Computed values

crystal, symmetry, case, method, remark, result, measured
B2 MgSc, Pm-3m, "+1.6% uniaxial strain along [110], other dimensions held", MS2, -, calculated E_gap 0.00 eV, -
intermetallic Fe2CoPd, "Imm2, #44", with the lattice vectors of Fe2CoNi, GGA-PBE, -, magnetization M 1.73 μB per atom, -
WZr3Si2Ge2, "Pm, #6", -, GGA-PBEsol, -, average volume per atom 16.9 A^3/atom, -
Ba3NAs, "Pm-3m, #221", uniaxially strained by +1% along [111], GGA-PBEsol, doubtful: two programs disagree under PBEsol, average volume per atom 30.7 A^3/atom, -
scandium tantalum niobium oxide Sc2TaNbO8, "P2, #3", sheared by +6.75% between the [010] and [100] axes, GW (G0W0 from PBE), -, calculated E_gap 5.46 eV, -
Li2TaVS6, R3, -, PET-OMAD-S (machine-learned potential), -, average volume per atom 17.6 A^3/atom, -
CsCdF2I, "Pmmm, #47", with the lattice vectors of CsPbF2I, GGA-PBE, -, "average nearest-neighbour interatomic distance 2.788 Å; ⟨d_NN⟩ (Cd site, 4-fold coordination) 2.382 Å", -
Ba4ICl7, "Pm, #6", -, DFT-LDA, -, "VRH shear modulus G 15.26 GPa; Hill-averaged Young's modulus 40.67 GPa; Poisson's ratio (Voigt–Reuss–Hill average) 0.333; polycrystalline longitudinal sound velocity 3.666 km/s; speed of sound (shear waves, polycrystal) 1.834 km/s", -
orthorhombic ZnGeN2, Pna21, -, WC, doubtful: it includes the strain energy of another functional's geometry, relative total energy (P21/c phase taken as zero) -79.26 meV atom⁻¹, -
magnesium cadmium zinc oxide Mg3CdZn4O8, "Pm, #6", sheared by +4.5% between the [001] and [010] axes, GGA-PBEsol, doubtful: the differences between the cells may be largely numerical noise or rounding, directionally averaged hole effective mass (harmonic mean) 0.736 mₑ, -
C, "Cmcm, #63", -, CHGNet 0.3.0 (machine-learned potential), -, average volume per atom 6.2 A^3/atom, "C (Fd-3m): volume 5.67 Å³/atom (283 K, diffraction)"
intermetallic In2AuBi, "F-43m, #216", -, PET-OMat-S (machine-learned potential), without LO-TO splitting, highest Γ-point phonon frequency 84 cm^-1, -
TaNbAsP, Pmm2, "+1.5% biaxial strain in the (001) plane, other dimensions held", r²SCAN, doubtful, electronic DOS in a window of about ±0.2 eV centered on the Fermi energy 0.092 states/eV per atom, -
ScP2S4Cl, "P4/mmm, #123", -, DFT-LDA, doubtful: it includes the strain energy of another functional's geometry, E_form -0.65 eV atom⁻¹, -
In8P7As, "Fmm2, #42", ε_biax = -1% in the (001) plane, PET-OMAD-S (machine-learned potential), -, ΔE vs. the undeformed cell 1.308 meV atom⁻¹; mean in-plane stress (negative in compression) -0.840 GPa, -
strontium iridium palladium oxide Sr2IrPdO6, "I4/m, #87", -, revTPSS, doubtful: it includes the strain energy of another functional's geometry, E_form -1.50 eV atom⁻¹, -